Calculated properties

Compound; Space group; Case; Method; Theoretical E_gap [eV]; experimental value
AgPbInS3 (silver lead indium sulfide); Cm, No. 8; -; HSE06 hybrid DFT; 2.41; -
ordered CdGe0.5Si0.5As2; I-4, No. 82; -; PBE0; 1.53; -
Sc3Se2S2; C2/m, No. 12; ε_biax = +2% in the (001) plane; r2SCAN meta-GGA; 0.00; -
ZrTeH2; R-3m, No. 166; -; rSCAN; 0.15; -
MgScIrSn intermetallic; F-43m, No. 216; -; revPBE0; 1.73; -
Sc2Ni2Ge (scandium nickel germanide); Immm, No. 71; ε_biax = +1% in the (010) plane; HSE06 hybrid DFT; 0.00; -
Al3As2Sb; P3m1, No. 156; -; RS-DDH; 1.28; -
wurtzite zinc sulfide; -; -; WC; 2.05; band gap 3.91 eV (2H, 2 K, gap at Gamma)
RhPt2Sn; P4/mmm; -; PBEsol+SOC; 0.00; -
Ga2O3; R-3; at 9 GPa; B1WC; 4.75; Ga2O3 (beta, monoclinic, C2/m) at ambient pressure: band gap 4.85 eV
gallium(II) sulfide; R-3m, No. 166; +2.25% [11-20]/[0001] shear strain; r2SCAN+D3(BJ); 1.97; GaS (3-layer polytype, R-3m): band gap 2.55 eV (film, room-temperature photoluminescence)
ZnAu2SiS4; Pmn21, No. 31; ε_biax = -3.6% in the (001) plane; HSE06 hybrid DFT; 2.31; -
NaLuTe2 (sodium lutetium telluride); R-3m, No. 166; -; DFT (PBEsol); 1.05; -
BaAgSeF; P4/nmm; +1% uniaxial strain along [100]; HSE06 hybrid DFT; 2.21; -
AgGeP; R3m, No. 160; -; mBJ; 1.32; -
La3CuSnSe7; P63; -1.5% uniaxial strain along [11-20]; HSE06 hybrid DFT; 2.21; -